Computed values

compound  space group  theory  elastic constant C33 [GPa]  elastic constant C44 [GPa]  elastic constant C66 [GPa]  expt.
MnAl2O4 spinel  Fd-3m  HSEsol  287  114  114  C44 124.9 GPa (single crystal, Brillouin scattering)
LiH  Fm-3m  B3LYP  75.6  53.0  53.0  C44 42.4 GPa (single crystal, ultrasonic sound velocity)
AlB2-type VB2  -  LDA  540  256  305  -
grossular (Ca3Al2Si3O12)  -  LAK  331  106  106  C44 104.6 GPa (grossular, garnet, single crystal, 298 K, 99 mol% grossular)